Formula & Space group & System & observed & Theory & Remark & net spin moment [μB per atom] \\
\hline
LuMn$_{2}$Al$_{5}$ & I4/mmm & - & - & r²SCAN & - & 0.00 \\
SrCoNi$_{4}$ & P$\bar{6}$m2 & - & - & r²SCAN & - & 0.65 \\
VCo2 & Immm & - & - & r²SCAN & doubtful & 0.78 \\
Ca2CoWO6 & #225 & - & - & r²SCAN & - & 0.30 \\
Fe$_{3}$Ni$_{2}$ & P4/mmm & - & Fe0.6Ni0.4 (alloy, Fm-3m): saturation moment per atom 1.78 μB (magnetisation) & PBEsol & - & 1.69 \\
Ti3Co5 & Cmmm & - & - & LDA & - & 0.00 \\
Rb2NaFeBr6 & Immm & spins parallel & - & HSE06 & - & 0.50 \\
Pt3PdNi4 & P4mm & - & - & LDA & - & 0.43 \\
CrGaF$_{6}$ & R$\bar{3}$ & - & - & PBEsol+SOC & - & 0.37 \\
NpPd$_{2}$Si$_{2}$ & I4/mmm & +3.6% biaxial strain in the (110) plane, other dimensions held & - & PBEsol+SOC & not the ground state & 0.68 \\
cubic Mn$_{3}$Ga & Fm$\bar{3}$m & - & Mn3Ga (cubic D0_3, Fm-3m): saturation moment per atom 0.133 μB (film, 300 K, on V-buffered MgO, possible atomic disorder) & r²SCAN & - & 0.95 \\
WCrSe$_{6}$ & P4/nmm & - & - & PBEsol & - & 0.09 \\
VMnFeZn & F$\bar{4}$3m & - & - & LDA & doubtful: the cell isn't fully relaxed & 0.00 \\
CsYMnCl$_{6}$ & P$\bar{3}$1m & - & - & LDA & - & 0.56 \\
Ru$_{2}$VCr$_{2}$N$_{5}$ & R3m & - & - & PBEsol & doubtful & 0.36 \\
Mn$_{2}$TiS$_{4}$ & Cm & -1.6% biaxial strain in the (001) plane & - & PBEsol & - & 0.32 \\